Within DFT-PBEsol, Ca₃MgTe₄ (No. 215) is found to have a B0 of 29 GPa.

BaMgAl (No. 139) was studied in DFT-PBEsol (remark: without LO-TO splitting), where its highest-frequency Γ mode without LO–TO splitting equals 293 cm⁻¹.

K₂InBiI₆ (No. 146) was studied in DD-r2SCANH, where its calculated band gap Eg equals 2.41 eV.

Within DFT-HSE06, MgHf3N4 (Pm-3m) (+3.6% shear strain between [001] and [110]) is found to have a calculated band gap Eg of 0.00 eV.

Within DFT-r2SCAN, Cd₃SbClI₂ (No. 6) is found to have an average volume per atom of 38.5 Å3/atom.

SrCaMgBiSb (Cmc21) was studied in DFT-r2SCAN, where its hole effective mass (harmonic mean over directions) equals 0.218 m_0.

CaIn2SnO6 (R3) was studied in HSE06+BSE, where its refractive index at 589 nm including excitonic effects equals 2.099.

In experiments on AlN (F-43m), the smallest direct gap is 5.93 eV (film, spectroscopic ellipsometry). rock-salt aluminum nitride (-3% biaxial strain in the (110) plane) was studied in QSGW, where its calculated minimum direct energy gap equals 9.026 eV.

Within DFT-HSE06, ordered GaP₀.₈Sb₀.₂ (No. 44) (remark: without LO-TO splitting) is found to have a highest-frequency Γ mode without LO–TO splitting of 384 cm⁻¹.

MgScGa (No. 194) was studied in PET-OMat-S (machine-learned potential), where its lowest q = 0 optical phonon frequency ν_opt (minus sign if imaginary) equals 83.98 cm⁻¹.

Within DFT-PBEsol, KTlPb2Cl6 (R3) (+3% biaxial strain in the (10-10) plane, other dimensions held) is found to have a static dielectric constant of 25.6.

Within DFT-HSE06, NaLiAu₂F₈ (No. 12) (+1.2% biaxial strain in the (001) plane) is found to have a calculated minimum direct energy gap of 4.557 eV, a strain-induced change in total energy of 0.811 meV atom⁻¹ and an average in-plane stress (σxx + σyy)/2 (tensile > 0) of 0.722 GPa.

Within PBEsol+U, EuFeGe₃ (No. 107) is found to have a magnetic moment of 1.38 μB per atom.

Within DFT (LDA), delafossite CuAlO2 (R-3m) is found to have a calculated band gap Eg of 1.95 eV.

Ca₃CuAl₃Si₂ (No. 189) was studied in HSEsol+SOC, where its density of states within about 0.2 eV of the Fermi energy equals 0.182 states/eV per atom.

Sn₃MgSe₂Te₂ (No. 160) was studied in PET-OMat-S (machine-learned potential), where its lowest q = 0 optical phonon frequency ν_opt (minus sign if imaginary) equals 36.35 cm⁻¹.

CoTeI (Pmmn) was studied in PBEsol+DMFT, where its max. long-lived d moment (PM state) equals 0.204 Bohr magnetons, its maximum short-time (τ = 0) d-shell moment equals 1.357 Bohr magnetons and its quasiparticle mass enhancement factor m*/mb equals 1.534.

Within SevenNet-l3i5 (machine-learned potential), TiNbAu (No. 129) is found to have a second-order elastic constant C44 of 29.39 GPa, a Hill-averaged Poisson ratio of 0.429, a longitudinal sound velocity vl (polycrystalline) of 3.898 km s⁻¹, an isotropic aggregate VS of 1.376 km s⁻¹ and a Debye temperature (elastic) of 179.0 K.

Within r2SCAN+SOC, La₂AsTe (No. 166) is found to have a density of states within about 0.2 eV of the Fermi energy of 0.437 states/eV per atom and a Fermi-surface average of vF of 5.436 10⁵ m/s.

Within DFT-HSE06, CdAlSiN3 (P21) (+1.5% biaxial strain in the (100) plane) is found to have a lowest q = 0 optical phonon frequency ν_opt (minus sign if imaginary) of 112.7 cm⁻¹.

Within DFT-HSE06, Pb₂Sn₃HgS₆ (No. 8) is found to have a calculated minimum direct energy gap of 1.171 eV.

BaAg₂Al (No. 166) was studied in DFT-HSE06 (remark: without LO-TO splitting), where its highest-frequency Γ mode without LO–TO splitting equals 237 cm⁻¹.

AlPt5P (P4/mmm) was studied in HSEsol, where its density of states within about 0.2 eV of the Fermi energy equals 0.096 states/eV per atom.

Within vdW-DF2, YAu2In (Fm-3m) (on the lattice of ZrAu2In) is found to have a lowest q = 0 optical phonon frequency ν_opt (minus sign if imaginary) of 78.86 cm⁻¹.